First-principles data

hybrid DFT (HSE06) gives BaNa2SiS4 (I-42m) a calculated band gap of 4.0 eV.

DFT (r2SCAN) gives Zn2Mg2Sr2Si3Ge (C2) a mean distance from the Zn site to its 8 nearest neighbours of 2.879 Å.

vdW-DF2 predicts that wurtzite ZnS (P6_3mc) (-1% biaxial strain in the (10-10) plane) has a volume of 21 Å³ per atom. When unstrained ZnS (P63mc) is measured, the volume is 19.81 Å³/atom (diffraction).

PBEsol+SOC gives Sm3CoSn intermetallic (Pm-3m) (on the lattice of La3CoSn) (remark: doubtful) a net moment of 3.3 μB per atom.

hybrid DFT (HSE06) gives the tantalum nickel silicide TaNiSi (F-43m) (at 10 GPa) a density of states within about 0.2 eV of the Fermi level of 0.499 states/eV per atom and a mean Fermi velocity of 5.217 10⁵ m/s.

DFT (r2SCAN) predicts that Ni2AgSn2 intermetallic (P3m1) has a resistivity at 300 K of 10 μΩ cm.

WC gives the potassium silver bismuth chloride KAgBiCl6 (C2) (remark: doubtful: it includes the strain energy of another functional's geometry) an energy of formation of -1.0 eV per atom.

rVV10 predicts that romarchite (SnO) (-1% uniaxial strain along [110]) has a volume of 19 Å³ per atom. Experiment gives unstrained SnO (P4/nmm) a volume of 18.13 Å³/atom (296 K, diffraction).

LDA (VWN) predicts that VAu (P4/nmm) (at 16 GPa) has a net moment of 0.0 μB per atom.

DFT (r2SCAN) gives ordered ScP0.25As0.75 (Cmmm) (+1.5% uniaxial strain along [010]) (remark: without LO-TO splitting) a top optical phonon of 296 cm⁻¹.

SevenNet-l3i5 (machine-learned potential) gives Mg2YSbO6 (R-3) an energy of formation of -2.5 eV per atom.

DFT (r2SCAN) predicts that Ti3Ru (Fm-3m) has a density of states within about 0.2 eV of the Fermi level of 0.689 states/eV per atom, a mean Fermi velocity of 4.242 10⁵ m/s, a spin polarisation near the Fermi level of 0.66 %, a largest spin moment on one atom of 1.369 μB, a Drude plasma energy (mean over directions) of 5.103 eV and a resistivity times mean free path, ρλ (mean over directions) of 10.22 10⁻¹⁶ Ω m².